DFT results

orthorhombic W₂TiTa (space group Pmmm) by r2SCAN meta-GGA -> crystal density 15.05 g/cm³, mean nearest-neighbour distance 2.762 Å, cell length a 3.188 Å, lattice constant b 4.511 Å, unit-cell parameter c 4.576 Å, mean bond length between the Ti site and its 8 nearest neighbours 2.775 Å
cubic ordered Ba₀.₅Sr₀.₅HfO₃ (space group Fm3̄m), (110)-plane biaxial strain: +1.6% by DFT (PBEsol) -> crystal density 7.846 g/cm³, mean nearest-neighbour distance 2.238 Å, minimum first-shell distance around O 2.069 Å, d_max from O to its first coordination shell 2.096 Å, strain perpendicular to the (110) plane -1.069 %
Sr3Nb2SnO9 (space group P4/mmm) by DFT (PBE) -> crystal density 5.780 g/cm³, mean nearest-neighbour distance 2.203 Å, cell length a 4.073 Å, unit-cell parameter c 12.32 Å, mean bond length between the Nb site and its 6 nearest neighbours 2.037 Å
orthorhombic In₂La (space group Imma) by r2SCAN meta-GGA -> crystal density 7.165 g/cm³, mean nearest-neighbour distance 3.097 Å, cell length a 4.779 Å, lattice constant b 7.736 Å, unit-cell parameter c 9.242 Å, mean bond length between the In site and its 4 nearest neighbours 2.986 Å
hexagonal Cu₁₀LaNa (space group P6/mmm) by DFT (PBEsol) -> crystal density 7.554 g/cm³, mean nearest-neighbour distance 2.536 Å, cell length a 5.026 Å, unit-cell parameter c 8.013 Å, mean first-shell distance at the Cu site 2.487 Å
hexagonal Sc₂Zn₂O₅ (space group P6₃/mmc) by DFT (PBE) -> crystal density 4.391 g/cm³, mean nearest-neighbour distance 2.014 Å, cell length a 3.370 Å, unit-cell parameter c 23.13 Å, mean first-shell distance at the Sc site 2.115 Å
cubic perovskite ZrCaO₃ by DFT (PBE) -> crystal density 4.202 g/cm³, mean nearest-neighbour distance 2.240 Å, cell length a 4.138 Å, mean bond length between the Ca site and its 12 nearest neighbours 2.926 Å; vs lab value: a = 4.02 Å (diffraction); ZrCaO3 (perovskite type, Pnma): density 4.621 g/cm³ (X-ray cell volume)
orthorhombic Ti₂PbBaO₆ (space group Pmm2) by DFT (PBE) -> crystal density 6.416 g/cm³, mean nearest-neighbour distance 2.025 Å, cell length a 3.908 Å, lattice constant b 7.806 Å, unit-cell parameter c 4.550 Å, mean bond length between the Pb site and its 4 nearest neighbours 2.481 Å
L12 Zn₃Ti, +2% uniaxial strain parallel to [110] by DFT (PBEsol) -> crystal density 7.048 g/cm³, mean nearest-neighbour distance 2.711 Å, minimum first-shell distance around Zn 2.711 Å, d_max from Zn to its first coordination shell 2.780 Å, mean strain normal to the load axis -0.761 %
cubic Sc₄CN₃ (space group Pm3̄m) by DFT (PBEsol) -> crystal density 4.225 g/cm³, mean nearest-neighbour distance 2.257 Å, cell length a 4.513 Å, mean bond length between the Sc site and its 6 nearest neighbours 2.257 Å
cubic MgS (space group F4̄3m) by DFT (PBEsol) -> crystal density 2.077 g/cm³, mean nearest-neighbour distance 2.446 Å, cell length a 5.649 Å, mean bond length between the Mg site and its 4 nearest neighbours 2.446 Å; vs lab value: a = 5.62 Å (zincblende); MgS (NaCl type, Fm-3m): density 2.66 g/cm³
orthorhombic ordered Cd₀.₅Zn₀.₅Si₂O₅ (space group Amm2) by r2SCAN meta-GGA -> crystal density 4.650 g/cm³, mean nearest-neighbour distance 1.737 Å, cell length a 9.970 Å, lattice constant b 3.087 Å, unit-cell parameter c 10.45 Å, mean bond length between the Si site and its 6 nearest neighbours 1.888 Å